Formula; Symmetry; System; Method; Remark; Result; experiment
monoclinic W2Mo2Se5Te3; Pm; neutral antisite molybdenum on the tungsten sublattice (next to 5 Se and 1 Te), 24-atom supercell; DD-RSH-CAM; -; "calculated maximum gap around the Fermi energy 1.298 eV; calculated E_LUMO − E_HOMO 1.298 eV"; -
pyrite-type SiN2; -; arsenic-for-silicon substitution, substituted fraction x = 1/8; mBEEF; -; "calculated maximum gap around the Fermi energy 2.091 eV; calculated E_LUMO − E_HOMO 0.000 eV"; -
trigonal YGaN2; P3m1; strontium-for-yttrium substitution, substituted fraction x = 1/9; GGA-PBEsol; doubtful; calculated maximum gap around the Fermi energy 0.596 eV; -
In5GaSe4S2; P3m1; neutral Ga interstitial, 36-atom cell; GAM; -; "calculated maximum gap around the Fermi energy 0.842 eV; calculated E_LUMO − E_HOMO 0.000 eV"; -
majindeite (Mg2Mo3O8); -; tin-for-magnesium substitution (6-fold site), substituted fraction x = 1/4; r²SCAN; doubtful: a label or description may not fit the structure that was computed; "calculated maximum gap around the Fermi energy 0.616 eV; calculated E_LUMO − E_HOMO 0.000 eV"; -
monoclinic BaN6; P21/m; arsenic-for-nitrogen substitution (site 5 of 6), substituted fraction x = 1/48; GGA-PBEsol; -; "calculated maximum gap around the Fermi energy 2.684 eV; calculated E_LUMO − E_HOMO 2.684 eV"; -
coesite (SiO2); C2/c; rhenium-for-silicon substitution (site 2 of 2), substituted fraction x = 1/8; EV93; -; "calculated maximum gap around the Fermi energy 2.920 eV; calculated E_LUMO − E_HOMO 1.092 eV"; undoped SiO2 (quartz, P3121): band gap = 9.0 eV (approximate)
monoclinic YScTi2O7; C2; nitrogen-for-oxygen substitution (site 3 of 4), N doping level: 14.3%; r²SCAN; -; "calculated maximum gap around the Fermi energy 2.071 eV; calculated E_LUMO − E_HOMO 0.931 eV"; -
Si5C7; Pm; Al substituting for Si (site 5 of 5), 1 in 20; HSE; -; "calculated maximum gap around the Fermi energy 1.022 eV; calculated E_LUMO − E_HOMO 0.000 eV"; -
Ba5Ta4O15; P-3m1; S substituting for O (site 1 of 3), 1 in 15; HSE; -; "calculated maximum gap around the Fermi energy 3.265 eV; calculated E_LUMO − E_HOMO 3.265 eV"; undoped Ba5Ta4O15 (P-3m1): band gap = 3.98 eV (powder, UV-vis diffuse reflectance)
trigonal Zn4STe3; P3m1; antimony-for-tellurium substitution (site 2 of 3), substituted fraction x = 1/12; r²SCAN; doubtful; calculated maximum gap around the Fermi energy 0.697 eV; -
orthorhombic Ga5AlP6; Pmm2; neutral antisite aluminum on the phosphorus sublattice (site 2 of 4), 24-atom supercell; HSE; doubtful: the moment doesn't fit the electron count, so bands are partly filled on this k-mesh; "calculated maximum gap around the Fermi energy 0.280 eV; calculated E_LUMO − E_HOMO 0.000 eV; cell spin magnetic moment 1.5 Bohr magnetons; max. atomic spin moment ms 0.124 Bohr magnetons"; -
antifluorite Mg2C; -; cobalt-for-magnesium substitution, substituted fraction x = 1/32; GGA-PBEsol; -; "calculated maximum gap around the Fermi energy 0.204 eV; calculated E_LUMO − E_HOMO 0.204 eV"; -
Pb3Sn2S2Se3; R3m; Te substituting for S (next to 6 Pb), 1 in 8; r²SCAN; -; "calculated maximum gap around the Fermi energy 0.356 eV; calculated E_LUMO − E_HOMO 0.356 eV"; -
monoclinic InAl4PAs4; Cm; silicon-for-phosphorus substitution, substituted fraction x = 1/5; r²SCAN+D4; -; "calculated maximum gap around the Fermi energy 1.646 eV; calculated E_LUMO − E_HOMO 0.000 eV"; -
orthorhombic H6CoN2Cl2; Imma; neutral antisite nitrogen on the chlorine sublattice, 44-atom supercell; HSE; doubtful: the run may have ended in a false, metastable or unconverged electronic or spin state; "calculated maximum gap around the Fermi energy 2.688 eV; calculated E_LUMO − E_HOMO 2.688 eV; max. atomic spin moment ms 1.861 Bohr magnetons"; -